Computed values

## SnPbLi2 (P4/mmm), uniaxial strain ∥ [110]: +3%, transverse dimensions constant
DFT (PBE) results
remark: doubtful: the k-mesh, or the interpolation on it, may be too coarse
DOS within ~0.2 eV of EF: 0.398 states/eV per atom
mean magnitude of the group velocity on the Fermi surface: 9.878 10⁵ m/s

## Mg2Cd2Zn3Te7 (R3m)
SevenNet-0+D3(BJ) (machine-learned potential) results
V/N: 31 A^3/atom

## Ti2CaBaO6 (Pmm2)
rigid-ion Morse (force field) results
remark: doubtful
V/N: 12 A^3/atom

## Ga2Sc2YN5 (R3m)
MACE-MPA-0 (machine-learned potential) results
V/N: 11 A^3/atom

## AlGa4As5 (Imm2), under uniaxial strain of +0.75% in the [010] direction
r2SCAN meta-GGA results
calculated lowest direct band-gap energy E_dir: 1.188 eV
expt.: Al0.2Ga0.8As (alloy, F-43m): band gap = 1.76 eV (film, low temperature, -400 mV bias, photocurrent onset)

## BiNiO3 (bismuth nickel oxide) (R3c), -0.8% equibiaxial strain in (0001)
DFT (PBEsol) results
ε⊥ (normal to the (0001) plane): 0.891 %

## SiO2 (silicon dioxide) (Imma), +1.6% equibiaxial strain in (100)
CHGNet 0.3.0 (machine-learned potential) results
V/N: 19 A^3/atom
expt.: unstrained SiO2 (P3221): volume = 12.58 Å³/atom (298 K, diffraction)

## SnCSi2O8 (C2), -2.25% equibiaxial strain in (001)
SCAN results
CBM effective mass: 0.65 m_e

## VTaGe2 (R-3m)
DFT-LDA results
remark: not the ground state; doubtful: it includes the strain energy of another functional's geometry
E_f: 0.1 eV/atom

## wurtzite carborundum, wurtzite-type initial configuration
GFN1-xTB (tight binding) results
relative total energy (Pmma phase taken as zero): -538.7 meV/atom

## CoSi (cobalt monosilicide) (Fm-3m)
PET-OMat-S (machine-learned potential) results
E_f: 0.1 eV/atom
expt.: CoSi (P213): formation enthalpy = -100 kJ/mol (298 K)

## TiCo (P-3m1), using the CoAl cell parameters
rVV10 results
DOS within ~0.2 eV of EF: 1.311 states/eV per atom
spin polarization ratio near the Fermi energy: -43.44 %
highest spin magnetic moment among all atomic sites: 1.740 μB